Simulation summary

At the r2SCAN+DMFT at 600 K with a fixed double counting level, B2FeNi in No. 11 (double counting: fixed, bands: r2scan, kelvin: 600, wavelength: 5000) shows an energy gap of the paramagnetic phase in the DMFT optical-response calculation of 0.0 eV, a R(5000 nm) from DMFT of 79 %, an α_DMFT(λ = 5000 nm) of 20.6 per μm, an optical spectral weight ratio SW_DMFT/SW_band (0.5 eV cutoff) of 98 %, a solar absorptance αs of a planar surface (DMFT) of 45 % and a DMFT-calculated visible light transmission (VLT) through a 10 nm metal layer of 26 %.

At the r2SCAN+DMFT at 600 K with a fixed double counting level, Er2CoB6 in P4/mbm (double counting: fixed, bands: r2scan, kelvin: 600, wavelength: 5000) (remark: 4f levels left out) shows an energy gap of the paramagnetic phase in the DMFT optical-response calculation of 0.0 eV, a R(5000 nm) from DMFT of 89 %, an α_DMFT(λ = 5000 nm) of 30.2 per μm, an optical spectral weight ratio SW_DMFT/SW_band (0.5 eV cutoff) of 96 %, a solar absorptance αs of a planar surface (DMFT) of 46 % and a DMFT-calculated visible light transmission (VLT) through a 10 nm metal layer of 34 %.

At the r2SCAN+DMFT at 600 K with no U on the anions and a fixed double counting level, Fe3Ge2Mn3Te2 in No. 12 (double counting: fixed, bands: r2scan, kelvin: 600, wavelength: 5000) shows an energy gap of the paramagnetic phase in the DMFT optical-response calculation of 0.0 eV, a R(5000 nm) from DMFT of 77 %, an α_DMFT(λ = 5000 nm) of 19.2 per μm, an optical spectral weight ratio SW_DMFT/SW_band (0.5 eV cutoff) of 61 %, a solar absorptance αs of a planar surface (DMFT) of 50 % and a DMFT-calculated visible light transmission (VLT) through a 10 nm metal layer of 35 %.

According to r2SCAN+DMFT at 600 K with no U on the anions, Ti2N2F in I4/mmm (double counting: following, bands: r2scan, kelvin: 600, wavelength: 633) has an energy gap of the paramagnetic phase in the DMFT optical-response calculation of 0.0 eV and a visible light transmittance of a 10 nm film (DMFT) of 79 %.

At the r2SCAN+DMFT at 600 K with no U on the anions and a fixed double counting level, As6Co2Cs3Fe4 in No. 71 (double counting: fixed, bands: r2scan, kelvin: 600, wavelength: 5000) shows an energy gap of the paramagnetic phase in the DMFT optical-response calculation of 0.0 eV, a R(5000 nm) from DMFT of 62 %, an α_DMFT(λ = 5000 nm) of 14.4 per μm, an optical spectral weight ratio SW_DMFT/SW_band (0.5 eV cutoff) of 93 %, a solar absorptance αs of a planar surface (DMFT) of 59 % and a DMFT-calculated visible light transmission (VLT) through a 10 nm metal layer of 50 %.

At the PBEsol+DMFT at 600 K with a fixed double counting level, CoFeSi2 in No. 4 (double counting: fixed, bands: pbesol, kelvin: 600, wavelength: 5000) shows an energy gap of the paramagnetic phase in the DMFT optical-response calculation of 0.0 eV, a R(5000 nm) from DMFT of 74 %, an α_DMFT(λ = 5000 nm) of 16.3 per μm, an optical spectral weight ratio SW_DMFT/SW_band (0.5 eV cutoff) of 88 %, an α_sol (flat metal surface, DMFT) of 54 % and a DMFT-calculated visible light transmission (VLT) through a 10 nm metal layer of 29 %.

In the lab, VO2 (monoclinic, P21/c) shows an optical gap of 0.62 eV (semiconducting phase, just below the 340 K transition, optical measurements). At the r2SCAN+DMFT at 600 K with no U on the anions level, vanadium dioxide (VO2) in No. 60 (double counting: following, bands: r2scan, kelvin: 600, wavelength: 633) shows an energy gap of the paramagnetic phase in the DMFT optical-response calculation of 0.0 eV, a R(633 nm) from DMFT of 12 %, an α_DMFT(λ = 633 nm) of 10.9 per μm, an optical spectral weight ratio SW_DMFT/SW_band (0.5 eV cutoff) of 64 %, an α_sol (flat metal surface, DMFT) of 68 % and a visible light transmittance of a 10 nm film (DMFT) of 80 %.

According to r2SCAN+DMFT at 600 K with a U on the anions, NiO3V in No. 2 (double counting: following, bands: r2scan, kelvin: 600, wavelength: 633) (remark: as a metal, which may be false) has an energy gap of the paramagnetic phase in the DMFT optical-response calculation of 0.0 eV, a R(633 nm) from DMFT of 14 %, an α_DMFT(λ = 633 nm) of 3.2 per μm, an optical spectral weight ratio SW_DMFT/SW_band (0.5 eV cutoff) of 2 %, an α_sol (flat metal surface, DMFT) of 85 % and a DMFT-calculated visible light transmission (VLT) through a 10 nm metal layer of 88 %.

In the lab, CoS2 (Pa-3) shows a band gap of 0 eV (a metal, no gap). At the r2SCAN+DMFT at 600 K with no U on the anions and a fixed double counting level, cobalt disulfide (CoS2) in No. 205 (double counting: fixed, bands: r2scan, kelvin: 600, wavelength: 5000) shows an energy gap of the paramagnetic phase in the DMFT optical-response calculation of 0.0 eV, a R(5000 nm) from DMFT of 83 %, an α_DMFT(λ = 5000 nm) of 24.3 per μm, an optical spectral weight ratio SW_DMFT/SW_band (0.5 eV cutoff) of 65 %, a solar absorptance αs of a planar surface (DMFT) of 59 % and a DMFT-calculated visible light transmission (VLT) through a 10 nm metal layer of 33 %.

At the r2SCAN+DMFT at 600 K with J = 0.82 eV, no U on the anions and a fixed double counting level, AsGeLi2Mn2 in No. 99 (j: 0.82, double counting: fixed, bands: r2scan, kelvin: 600, wavelength: 5000) shows an energy gap of the paramagnetic phase in the DMFT optical-response calculation of 0.0 eV, a R(5000 nm) from DMFT of 71 %, an α_DMFT(λ = 5000 nm) of 15.8 per μm, an optical spectral weight ratio SW_DMFT/SW_band (0.5 eV cutoff) of 67 %, an α_sol (flat metal surface, DMFT) of 53 % and a DMFT-calculated visible light transmission (VLT) through a 10 nm metal layer of 35 %.

At the r2SCAN+DMFT at 600 K with no U on the anions level, MgN3Ti2 in No. 164 (double counting: following, bands: r2scan, kelvin: 600, wavelength: 633) shows an energy gap of the paramagnetic phase in the DMFT optical-response calculation of 0.0 eV, a R(633 nm) from DMFT of 20 %, an α_DMFT(λ = 633 nm) of 16.4 per μm, an optical spectral weight ratio SW_DMFT/SW_band (0.5 eV cutoff) of 92 %, an α_sol (flat metal surface, DMFT) of 61 % and a visible light transmittance of a 10 nm film (DMFT) of 60 %.

According to r2SCAN+DMFT at 600 K with a fixed double counting, AlCo2Pr2 in No. 15 (double counting: fixed, bands: r2scan, kelvin: 600, wavelength: 5000) (remark: 4f levels left out) has an energy gap of the paramagnetic phase in the DMFT optical-response calculation of 0.0 eV, a R(5000 nm) from DMFT of 82 %, an α_DMFT(λ = 5000 nm) of 25.2 per μm, an optical spectral weight ratio SW_DMFT/SW_band (0.5 eV cutoff) of 101 %, a solar absorptance αs of a planar surface (DMFT) of 35 % and a DMFT-calculated visible light transmission (VLT) through a 10 nm metal layer of 18 %.